Simulation summary

Calculations on barium terbium niobium oxide (Ba2TbNbO6) (space group I4/m, tetragonal) with B3LYP (remark: of the electrons alone, at long wavelengths) yield a refractive index (RI) of 2.05 and a birefringence δ of 0.0116.
Calculations on Ba3Cr2O8 (space group R-3m) (on the r2SCAN+U structure) with r2SCAN+U with independent particles and G0W0's gap (remark: at long wavelengths) yield a refractive index (RI) of 2.07 and a birefringence δ of 0.0487.
With r2SCAN with independent particles and G0W0's gap, at long wavelengths, we obtain for natisite-type Li2TiGeO5 (based on the r2SCAN crystal structure) a refractive index (RI) of 1.78 and a birefringence δ of 0.0742.
With DFT (PBE), we obtain for strontium azide (space group Fddd, orthorhombic) (remark: of the electrons alone, at long wavelengths) a refractive index (RI) of 1.70 and a birefringence δ of 0.388.
With r2SCAN+rVV10 with independent particles and HSE06's gap, at 589 nm, we obtain for KI (space group Fm-3m) (on the r2SCAN+rVV10 structure) a refractive index (RI) of 1.76 and a birefringence δ of 0.000. Measurements on it find a refractive index of 1.673 (at 500 nm).
With HSE06 hybrid DFT, we obtain for rock-salt CaO (space group Fm-3m) (remark: of the electrons alone, at long wavelengths) a refractive index (RI) of 1.83 and a birefringence δ of 0.000. In experiments on it, the refractive index is 1.83 (cubic, at 589 nm, light microscopy).
With HSEsol, we obtain for CaCuP2O7 (space group P21/c, monoclinic) (remark: of the electrons alone, at long wavelengths) a refractive index (RI) of 1.69 and a birefringence δ of 0.0581.
With DFT (PBEsol), we obtain for calcium metatantalate (space group Pnma, orthorhombic) (remark: of the electrons alone, at long wavelengths) a refractive index (RI) of 2.24 and a birefringence δ of 0.207.
Calculations on orthorhombic potassium perchlorate with HSEsol (remark: of the electrons alone, at long wavelengths) yield a refractive index (RI) of 1.46 and a birefringence δ of 0.00296. When it is measured, the refractive index is 1.471 (at 589 nm).
Calculations on perovskite RbMnF3 (space group Pm-3m) with revPBE+D3 (remark: of the electrons alone, at long wavelengths) yield a refractive index (RI) of 1.61 and a birefringence δ of 0.000. In the lab, it shows a refractive index of 1.459.
Calculations on gamma'-Bi2MoO6 (crystal structure from r2SCAN with D4 dispersion) with r2SCAN meta-GGA (remark: of the electrons alone, at long wavelengths) yield a refractive index (RI) of 2.26 and a birefringence δ of 0.0283.
Calculations on cadmium chromium selenide spinel with HSE06+D3 (remark: D3 may have made this false; of the electrons alone, at long wavelengths) yield a refractive index (RI) of 2.95 and a birefringence δ of 0.000. In experiments on CdCr2Se4 (Fd-3m), the refractive index is 3.02 (spinel, 298 K).
Calculations on tetragonal zinc fluoride (based on the r2SCAN crystal structure) with HSE06 hybrid DFT (remark: on the structure from r²SCAN, of the electrons alone, at long wavelengths) yield a refractive index (RI) of 1.52 and a birefringence δ of 0.0307. As measured, ZnF2 (P42/mnm) has a refractive index of 1.497 (rutile, single crystal).
With r2SCAN with independent particles and G0W0's gap, at long wavelengths, we obtain for celestine (SrSO4) (space group Pnma) (on the r2SCAN structure) a refractive index (RI) of 1.60 and a birefringence δ of 0.0177. Measurements on SrSO4 (Pnma) find a refractive index of 1.622 (celestine) and a size of the birefringence of 0.009 (celestine, at 589 nm, gamma minus alpha).
With r2SCAN with independent particles and G0W0's gap, at long wavelengths, we obtain for ZrSiO4 (space group I41/amd) (on the r2SCAN structure) a refractive index (RI) of 1.84 and a birefringence δ of 0.0543. In experiments on it, the refractive index is 1.96 (zircon, at 589 nm, average over directions) and the size of the birefringence is 0.06 (zircon, single crystal, high zircon (non-metamict)).
With HSE06+D3, we obtain for scheelite-type barium tungstate (remark: of the electrons alone, at long wavelengths) a refractive index (RI) of 1.79 and a birefringence δ of 0.00132. Experimentally, it has a refractive index of 1.84.